Formula & Symmetry & System & measured & Functional & Remark & Result \\
\hline
PdNiAuZn & P4/nmm & - & - & PBE & - & density of states within about 0.4 eV of the Fermi level 0.746 states/eV per atom; energy relative to the F-43m order 7.648 meV/atom \\
Na$_2$LiBiO$_4$ & P$\bar{6}$m2 & - & - & PBEsol & doubtful: it includes the strain energy of another functional's geometry & formation energy -1.1 eV/atom \\
InGaPAs & Pmm2 & +1% biaxial strain in the (100) plane & - & PW91 & - & energy relative to the unstrained cell 1.658 meV/atom; mean in-plane stress, positive in tension 1.177 GPa \\
ordered GaSe$_{0.5}$S$_{0.5}$ & - & sheet & - & MS2 & - & calculated band gap 2.6 eV \\
KH & Fm$\bar{3}$m & - & volume 23.15 Å³/atom (diffraction) & PBEsol & - & volume 22 Å³/atom \\
Ca$_2$Pb$_3$Sn$_3$ & P$\bar{4}$m2 & (001) in-plane biaxial strain of +1.5% & - & r2SCAN+rVV10 & doubtful & density of states within about 0.2 eV of the Fermi level 0.403 states/eV per atom \\
Ba2MnHgS4 & P4/mmm & no spin & - & PBE & - & density of states within about 0.4 eV of the Fermi level 0.730 states/eV per atom; energy relative to the ferromagnetic start 1426 meV per Mn atom \\
antifluorite Na$_2$Te & - & uniaxial [111] strain of +0.8% & - & HSE06@PBE & - & calculated band gap 2.7 eV \\